crystal; space group; system; functional; remark; result; lab value
monoclinic AlAsB3N2P; Cm, No. 8; -; PBE+D3; doubtful: it includes the strain energy of another functional's geometry; heat of formation -0.14 eV/atom; -
thortveitite (Sc2Si2O7); C2/m; (110) surface, 15.2 Å film; PET-OMAD-S (machine-learned potential); -; surface energy 0.95 J/m2; -
tetragonal ordered Sc0.8In0.2N; I4/mmm, No. 139; -; PET-OMat-S (machine-learned potential); -; lowest optical-branch frequency at the BZ center (negative for an imaginary mode) 108.3 cm-1; -
BiCl4; Cmmm; -; PBE+D3(BJ); -; atomic volume 28.9 A^3/atom; -
hexagonal N2NbV; P-6m2, No. 187; (11-20) surface, 4.3 Å slab; PBEsol; -; DOS within ~0.2 eV of E_F 0.869 states/eV per atom; -
AuAg3In; Cm; -; SevenNet-l3i5 (machine-learned potential); -; atomic volume 19.2 A^3/atom; -
tetragonal ordered GaP0.8As0.2; I-4, No. 82; -; PET-OMat-S+D3(BJ) (machine-learned potential); -; "G_H 48.08 GPa; E_VRH 119.7 GPa; elastic constant C11 132.3 GPa; elastic constant C12 45.44 GPa; elastic constant C13 56.15 GPa; elastic constant C33 121.9 GPa"; -
BaCa2As2; Cmc21; -; WC; -; electron effective mass m* 0.32 mₑ; -
Ge2P2Te; P-3m1; sheet, 2 layers; r2SCAN+D3(BJ); -; DOS within ~0.2 eV of E_F 0.391 states/eV per atom; -
YN; Fm-3m; -; SevenNet-0 (machine-learned potential); -; atomic volume 14.9 A^3/atom; volume 14.65 Å³/atom (diffraction)
hexagonal CoMnP; P-62m, No. 189; -; LDA; -; "DOS within ~0.4 eV of E_F 0.784 states/eV per atom; spin polarization around the Fermi energy -21.83 %; max. atomic spin moment m_s 2.490 Bohr magnetons"; -
orthorhombic CdSb; Pbca, No. 61; (010) surface, 4.1 Å slab; PBE+D3(BJ); -; conduction band minimum below the vacuum level 3.28 eV; -